With r²SCAN+rVV10, we obtain for La3AuO (#221) an average volume per atom of 25 Å3/atom.
With r²SCAN+rVV10, we obtain for SrAu2Bi4 (#136) an average volume per atom of 29 Å3/atom.
Calculations on Li8In3 (#166) with DFT-r2SCAN yield an average volume per atom of 18 Å3/atom.
Calculations on CeRu2B2 (#70) with DFT-r2SCAN yield an average volume per atom of 15 Å3/atom. Experimentally, CeRu2B2 (F222) has a volume of 14.73 Å³/atom (diffraction).
Calculations on CaCu9Ga2 (I41/amd) with DFT-r2SCAN yield an average volume per atom of 14 Å3/atom.
With rev-vdW-DF2, we obtain for SbSi15F64 (P-43m) an average volume per atom of 16 Å3/atom.
With DFT-r2SCAN, we obtain for AgAl7W12O48 (#1) an average volume per atom of 15 Å3/atom.
With r²SCAN+rVV10, we obtain for double perovskite Cs2NaYBr6 an average volume per atom of 35 Å3/atom. In experiments on Cs2NaYBr6 (Fm-3m), the volume is 36.12 Å³/atom (diffraction).
With DFT-r2SCAN, we obtain for Mg7Hg2 (#164) an average volume per atom of 21 Å3/atom.
With DFT-HSE06, we obtain for SrPr7Ni8Bi8 (#216) an average volume per atom of 24 Å3/atom.
Calculations on YScMn3FeGe4 (#25) with DFT-r2SCAN yield an average volume per atom of 17 Å3/atom.
Calculations on Heusler MgPd2Sb with r²SCAN+rVV10 yield an average volume per atom of 17 Å3/atom.
With DFT-r2SCAN, we obtain for Zr4BN3 (#63) an average volume per atom of 12 Å3/atom.
With DFT-PBEsol, we obtain for La3Co4Si4 (#217) an average volume per atom of 17 Å3/atom.
Calculations on EuGe2-type barium disilicide with r²SCAN+rVV10 yield an average volume per atom of 25 Å3/atom. Experiment gives it a volume of 25.20 Å³/atom (diffraction).
Calculations on La4ThBi5 (#87) with r²SCAN+rVV10 yield an average volume per atom of 36 Å3/atom.
Calculations on Sc16Cu32Ga15P (Im-3m) with DFT-r2SCAN yield an average volume per atom of 14 Å3/atom.
Calculations on ZrCr47C48 (P-62m) with DFT-r2SCAN yield an average volume per atom of 8 Å3/atom.
Calculations on BaTa6O16 (#38) with DFT-r2SCAN yield an average volume per atom of 13 Å3/atom.
With DFT-r2SCAN, we obtain for Co2PdSe4 (#227) an average volume per atom of 18 Å3/atom.
With HSE06+D3, we obtain for WMo7F48 (#71) an average volume per atom of 18 Å3/atom.
With DFT-r2SCAN, we obtain for Si3P4 (#121) an average volume per atom of 19 Å3/atom.
Calculations on SrLa8Hf15Ir16 (P-4m2) with DFT-PBEsol yield an average volume per atom of 22 Å3/atom.
With r²SCAN+rVV10, we obtain for LiSrN (#131) an average volume per atom of 18 Å3/atom.